Calculated properties

Crystal; Space group; System; experimental value; Theory; Result
Cs5FeO3I; Amm2; -; -; DFT (PBE); computed minimum direct energy gap 0.43 eV
Rb₂TiI₄Cl₂; I4/mmm; -; -; r2SCAN meta-GGA; atomic volume 37.9 Å^3/atom
FrFeF₄; P4/mmm; -; -; r2SCAN+U; "volumetric mass density 5.63 g/cm³; signed distance to the hull of all other phases (positive above) -24 meV atom⁻¹"
Ba₂TiOF₆; Cc; -; -; DFT (PBE); E_f -3.67 eV/atom
xenotime YPO₄; -; -; density 4.31 g/cm³; DFT (PBE); "volumetric mass density 4.14 g/cm³; signed distance to the hull of all other phases (positive above) -154 meV atom⁻¹; cohesive energy 6.38 eV/atom"
P₂O₅; Fdd2; -; -; DD-r2SCANH; lowest direct band-to-band transition energy minus band gap in DD-r2SCANH 0.00 eV
NaTa₂BS₂; R3m; -; -; r2SCAN meta-GGA; atomic volume 15.8 Å^3/atom
SrGaBO₄; Cc; -; -; DD-r2SCANH with spin-orbit coupling; lowest direct band-to-band transition energy minus band gap in DD-r2SCANH 0.00 eV
AlB2-type MnB₂; -; -; -; PBEsol+DMFT at 600 K with a fixed double counting; "magnetic-ion PDOS normalized to the total DOS at the poorer DMFT gap edge (0 when the gap is absent or determined by a wide band) 0.0 %; DMFT average long-lived local moment per Mn atom 1.9 μ_B"
CdGeN₂; I4̄2d; -; -; an optimally tuned hybrid (PBE-based); "tuned short-range exact-exchange mixing parameter 18.5 %; spread of the Wannier function used for tuning 1.59 Å²"
LiSbO₃; R3̄; -; -; an optimally tuned hybrid (PBE-based); "tuned short-range exact-exchange mixing parameter 26.9 %; spread of the Wannier function used for tuning 0.91 Å²"
NiCrO₃; R3̄; -; -; r2SCAN meta-GGA; "volumetric mass density 5.62 g/cm³; DOS at the Fermi level 0.215 per eV per atom"
La₂ScAlS₆; Pmc2₁; spin polarisation off; -; DFT (PBE); "volumetric mass density 4.30 g/cm³; cohesive energy 5.28 eV/atom"
Os₆GaB₃; P6̄m2; -; -; r2SCAN meta-GGA; bulk modulus 345 GPa
MoOI3; P42/mnm; -; -; r2SCAN+rVV10; atomic volume 29.1 Å^3/atom
Rb2PdTe; Cmcm; -; -; HSE06 hybrid DFT; computed Eg 1.70 eV
t-Na₃SbS₄; -; -; -; r2SCAN+rVV10; net magnetization 0.00 μB per atom
MnFe₂P₆; P2/m; -; -; DFT (PBE); net magnetization 0.11 μB per atom
ZrFe₂Ir₅; I4/mmm; -; -; DFT (PBE); "volumetric mass density 16.65 g/cm³; signed distance to the hull of all other phases (positive above) 38 meV atom⁻¹; cohesive energy 6.97 eV/atom; DOS at the Fermi level 0.55 per eV per atom"
PH₂Cl; P2₁/c; -; -; r2SCAN+D4; E_f -0.28 eV/atom
ordered Na₀.₅Li₂.₅BN₂; P2/m; -; -; r2SCAN meta-GGA; "volumetric mass density 1.91 g/cm³; signed distance to the hull of all other phases (positive above) 22 meV atom⁻¹; cohesive energy 4.27 eV/atom"
YFe₂O₄; P2₁/m; -; -; r2SCAN+U; "highest magnetic moment on any atom 3.82 μ_B; μ_0M_s 0.00 T; energy by which FM order is favored over the best competing order -61 meV per magnetic atom"
NiMnS₂; R3m; -; -; r2SCAN+rVV10; "volumetric mass density 4.04 g/cm³; cohesive energy 4.34 eV/atom; DOS at the Fermi level 0.427 per eV per atom"
AcTaO₄; C2/c; -; -; PBEsol, at 300 K with vibrations; V(300 K) from PBEsol including phonons 14.65 Å^3/atom
Fe₂SiO₄; Imm2; -; Fe2SiO4 (Pnma): ordered moment 4.4 μB (single crystal, for Fe, single-crystal neutron diffraction); r2SCAN meta-GGA; "highest magnetic moment on any atom 3.51 μ_B; μ_0M_s 1.36 T; magnitude of the spin polarization at the Fermi level 100 %; energy by which FM order is favored over the best competing order 5.2 meV per magnetic atom"
RhSn; Pm-3m; -; -; DFT (PBE); E_f -0.30 eV/atom
EuZnPBr; R-3m; -; -; r2SCAN+rVV10; E_f -1.37 eV/atom
YScIr₄B₄; F222; -; -; r2SCAN meta-GGA; bulk modulus 211 GPa
YNiGaGe2; Cmmm; -; -; r2SCAN meta-GGA; bulk modulus 102 GPa
TlTaS₃; P6₃mc; -; -; HSE06 hybrid DFT; E_f -0.84 eV/atom
NaZn₂InS₄; R3̄m; -; -; r2SCAN meta-GGA; net magnetization 0.00 μB per atom
NaTlHfF₆; P4/nmm; -; -; r2SCAN meta-GGA; net magnetization 0.00 μB per atom